Simulation summary

LDA run on rhombohedral PbBi2SnO6 [R3, No. 146], Bi-site Zr (Zr_Bi) (site 2 of 2), 1/8 substitution finished: substitution energy = -5.37 eV
PBE run on ZrTiSi2, (010) thin film, around 14 Å in thickness, indices relative to the ordered structure's axes finished: density of states N(E) averaged over approximately E_F ± 0.2 eV = 0.566 states/eV per atom
r²SCAN run on monoclinic NiCu2Al3 [P2/m, No. 10] finished: density of states N(E) averaged over approximately E_F ± 0.4 eV = 0.192 states/eV per atom
PBEsol run on Cd2SiMoO7 [Cm] finished: lattice constant a = 6.618 Å, unit-cell parameter b = 9.148 Å, cell length c = 5.070 Å
PET-OMat-S (machine-learned potential) run on tetragonal Co2PtNiAl4 [P4/mmm, No. 123] finished: elastic stiffness constant C44 = 107.8 GPa
vdW-DF-cx run on monoclinic In2Al2P3As [Cm, No. 8] (remark: doubtful: it includes the strain energy of another functional's geometry) finished: ΔE_f = -0.36 eV per atom
r²SCAN run on orthorhombic PdSeS [Pca21, No. 29], (100) surface plane, 8.7 Å slab (remark: doubtful: the gap is so narrow that the bands may be crossed or inverted) finished: calculated minimum direct band gap = 0.373 eV; vs observed: bulk PdSeS (alloy, Pbca): band gap = 0.65 eV
PBEsol run on cubic Fe [Fm-3m, No. 225] (remark: doubtful) finished: lattice constant a = 3.402 Å, mass density = 9.417 g/cm3, mean nearest-neighbour distance = 2.406 Å, average distance between Fe and its 12 nearest neighbours = 2.406 Å; vs observed: Fe (Fm-3m): a = 3.577 Å (nanostructure); Fe (α, Im-3m): density = 7.87 g/cm³
BLYP run on orthorhombic Nb2O5 [Pmmn, No. 59], (010) surface plane, 19.3 Å slab (remark: doubtful: it includes the strain energy of another functional's geometry) finished: E_surf = 0.30 J/m2
PBE run on tetragonal IrRhAl4 [I4/mmm, No. 139], Rh-site Zn (Zn_Rh), 1/4 substitution finished: density of states N(E) averaged over approximately E_F ± 0.4 eV = 0.320 states/eV per atom
PW91 run on monoclinic ZrI4 [P2/c, No. 13] (remark: doubtful: it includes the strain energy of another functional's geometry) finished: ΔE_f = -1.11 eV per atom; vs observed: ZrI4 (phase not stated): formation enthalpy = -115.1 kcal/mol (single crystal, 298.15 K)
PBEsol run on orthorhombic SrZn2Si2 [Imm2, No. 44], (010) surface plane, 6.6 Å slab finished: WF = 3.57 eV
PBEsol run on Ta2NbC3 [I4/mmm], B substituting for C (next to 4 Nb and 2 Ta), 1 in 15 finished: lattice constant a = 3.144 Å, cell length c = 13.38 Å, average nearest-neighbor distance at the 6-coordinate dopant site = 2.234 Å, change in average atomic volume = 0.517 %
PBE run on LuAlO3 [R3c] finished: ΔE_f = -3.33 eV per atom
PET-OMat-S (machine-learned potential) run on LiAgGa2Te4 [I-4], K substituting for Ag, 1 in 4 finished: substitution energy = -0.56 eV
r²SCAN run on O3-NaCoO2 [R-3m], (11-20) surface, 5.8 Å film finished: calculated minimum direct band gap = 0.632 eV
rev-vdW-DF2 run on rhombohedral GeBi2Te4 [R3m, No. 160], ultrathin sheet, layer number N = 1 finished: mean nearest-neighbour distance = 3.030 Å, z_max − z_min of the atomic positions = 11.33 Å, lattice constant a = 4.307 Å
PBEsol run on Hg3Zn2CdS3Se3 [P31m], (10-10) surface, 18.5 Å film finished: electron affinity (EA) = 4.89 eV
PBE+D3(BJ) run on Ga4Se3S [P3m1], Fe substituting for Ga (site 3 of 4), under -2.4% of biaxial strain in the (0001) plane, 1 in 16 (remark: doubtful: the moment doesn't fit the electron count, so bands are partly filled on this k-mesh) finished: calculated maximum gap around the Fermi energy = 0.369 eV, calculated HOMO-LUMO gap = 0.000 eV
PBE run on orthorhombic NiGe [Pnma, No. 62], (010) surface plane, 5.2 Å slab finished: WF = 4.46 eV
r2SCAN+D3(BJ) run on orthorhombic SrCl2 [Pnnm, No. 58], (010) surface plane, 6.6 Å slab (remark: doubtful: it includes the strain energy of another functional's geometry) finished: E_surf = 0.36 J/m2
PET-OMAD-S (machine-learned potential) run on trigonal WNbSe2Te2 [P3m1, No. 156], Nb-site Bi (Bi_Nb), 1/4 substitution (remark: doubtful: it includes the strain energy of another functional's geometry) finished: substitution energy = 3.39 eV
rev-vdW-DF2 run on monoclinic NiPS3 [C2/m, No. 12], neutral C interstitial (C_i), simulation box of 30 atoms (remark: doubtful) finished: net spin magnetisation per cell = 0.364 μB, max. atomic spin moment m_s = 1.001 μB
PBEsol run on monoclinic HfZr3Se2S6 [C2, No. 5] (remark: doubtful: it includes the strain energy of another functional's geometry) finished: ΔE_f = -1.41 eV per atom